Simulation summary

| Compound | Symmetry | Case | lab value | Method | Remark | Calculated electronic band gap [eV] |
|---|---|---|---|---|---|---|
| B4C4LiNa3 | P-6m2 | - | - | evGW@r2SCAN | - | 0.71 |
| rock-salt ZrN | Fm-3m | (001) surface, 20.5 Å film | bulk ZrN (Fm-3m): band gap = 0 eV (a metal, no gap) | WC | - | 0.00 |
| AuLiS2 | C2/m | - | - | r2SCAN | - | 0.30 |
| CaRuSn (100) | P4/nmm | 13.5 Å thin film | - | HISS | - | 0.00 |
| CoLuO3 perovskite (100) | Pnma | 5.4 Å thin film | - | HSE06 | - | 2.79 |
| Ga2SSe | Pm | - | - | HSE12s | - | 2.07 |
| Ir2NiO6 | P42/mnm | - | - | PBEsol | - | 0.00 |
| Al2Cr | - | (001)-oriented film, ~12 Å thick | - | HSE06 | - | 0.00 |
| Cr3Pt5 | Cmmm | - | - | PBEsol | doubtful | 0.00 |
| CdHg2S3 (100) | Cmc21 | 18.6 Å thin film | - | HISS+SOC | - | 1.96 |
| Si (010) | P21/m | hydrogen-terminated film, 3.8 Å thick | bulk Si (phase not stated): band gap = 1.12 eV (indirect, intrinsic) | PBEsol | - | 2.85 |
| Mn2CrGeN | I4/mcm | (100) surface, 10.3 Å film | - | HSE06 | - | 0.00 |
| SrLaAuGe | F-43m | (110) surface, 7.9 Å film | - | HISS+SOC | - | 0.00 |
| CaIr2ScTa | - | (100)-oriented film, approximately 9 Å thick, with Cu on the outermost Ir sites | - | PBEsol | - | 0.00 |
| Ga2MgPtSr (100) | Imm2 | 6.5 Å thin film | - | HSE03 | - | 0.00 |
| C4MoSi3 | Cm | - | - | MS-PBEl | - | 0.00 |
| RbAgH2Br4 | I222 | - | - | HSE06 | - | 4.25 |
| WMoSSe3 | Pm | - | - | HSE06@PBE | - | 1.30 |
| tetragonal perovskite BaO3Ti | - | - | band gap = 3.1 eV (bulk) | HSE06 | - | 3.37 |
| Hf2N7Nb3Zr2 (001) | C2/m | 14.0 Å thin film | - | r2SCAN+SOC | - | 0.00 |
| Ba2HfO4 | I4/mmm | - | - | r2SCAN | - | 3.84 |
| NbSn8Ta3 | P422 | - | - | PBEsol | - | 0.00 |
| Al3Ru2 (110) | I4/mmm | 8.7 Å thin film | - | HSE06 | - | 0.00 |
| KNaPdS2 | Cmc21 | (010) surface, 22.0 Å film | - | HISS | - | 1.76 |
| MgO4Se | I-4 | - | - | N12-SX | - | 6.26 |
| CaCrO3 (001) | Pnma | 7.8 Å thin film | - | PBEsol | not the ground state | 0.00 |
| MgHgZn2S4 | Cm | - | - | PBE0 | - | 2.70 |
| CuFe3Sc2 (10-10) | P63/mmc | 8.3 Å thin film | - | HSE06 | - | 0.00 |
| Mg4ScSe5 | I4/mmm | - | - | HSE06 | - | 0.00 |
| Mg2C3 | C2/m | - | - | HSE06 | - | 2.35 |
| P4Sc2Ti3Zr3 | Pmm2 | - | - | HSE06 | - | 0.00 |
| FeMo2Ta3 (110) | P4/mmm | 8.9 Å thin film | - | PBEsol | - | 0.00 |